Calculated properties

Within PBE+D3(BJ), In₄PAsSb₂ (#160) ((0001)-plane biaxial strain: -1.5%, cell clamped out of plane) (remark: doubtful) is found to have an electronic density of states near the Fermi level (within about 0.2 eV) of 0.048 states/eV per atom.

RuCoNi (#107) was studied in PBEsol, where its ΔH_f equals 0.14 eV/atom.

Within PBE, FeCoNi₂B₄ (#6) (under uniaxial strain of -2.4% in the [100] direction) is found to have a computed energy band gap of 0.00 eV.

Pt₃Ta₂Se₈ (#55) was studied in PBEsol, where its lattice parameter a equals 10.85 Å, its b-axis lattice constant equals 15.03 Å, its unit-cell parameter c equals 3.555 Å, its density ρ equals 9.045 g/cm3, its mean NN distance equals 2.474 Å and its shortest Pt nearest-neighbour distance equals 2.430 Å.

Within PBEsol, fcc iron (#225) (remark: not the ground state) is found to have an electronic density of states near the Fermi level (within about 0.2 eV) of 1.597 states/eV per atom, a Fermi velocity averaged over the Fermi surface of 3.788 10⁵ m/s and a maximum local spin moment of 0.000 μ_B. As measured, it has an ordered moment of 0.7 μB (γ (fcc), for Fe, approximate, metastable γ-Fe at low temperature).

ZrTi₃O₈ (#21) (+1.2% (100) biaxial strain) was studied in PBEsol, where its cell volume per atom equals 12.2 Å³ per atom.

Within PBEsol, Cd4HgS5 (R3m) is found to have a ΔH_f of -0.53 eV/atom.

Within MACE-MPA-0 (machine-learned potential), Mn₃CoO₄ (#166) (remark: without LO-TO splitting) is found to have a highest Γ-point phonon frequency of 459 cm⁻¹.

Al₃AsS₃ (#160) was studied in PBEsol, where its cell volume per atom equals 19.0 Å³ per atom.

Within LAK, zirconium silicate (#65) is found to have a computed minimum vertical band gap of 2.153 eV.

ZrTiSi₂ (#25) was studied in PET-OMAD-S (machine-learned potential) (remark: doubtful), where its ΔH_f equals -0.60 eV/atom.

Within SevenNet-l3i5 (machine-learned potential), Sn₈S₂Se₃Te₃ (#25) (remark: without LO-TO splitting) is found to have a highest Γ-point phonon frequency of 216 cm⁻¹.

demicheleite-(I) (bismuth sulfoiodide) (under uniaxial strain of -1.5% in the [010] direction) was studied in PET-OMAD-S+D3(BJ) (machine-learned potential), where its ΔE vs. the undeformed cell equals 0.791 meV per atom and its uniaxial normal stress (compression negative) equals -0.619 GPa.

YCo5 (P6/mmm) was studied in LDA (remark: doubtful: the smearing may have much effect on the result), where its net magnetic moment μ equals 1.09 μB per atom. Experimentally, it has a saturation moment per atom of 1.388 μB.

Within PET-OMat-S (machine-learned potential), SnSiC₂ (#156) is found to have a B_0 of 157 GPa.

Within PBE, rock-salt zirconium carbide (10 GPa) is found to have an electronic density of states near the Fermi level (within about 0.2 eV) of 0.149 states/eV per atom.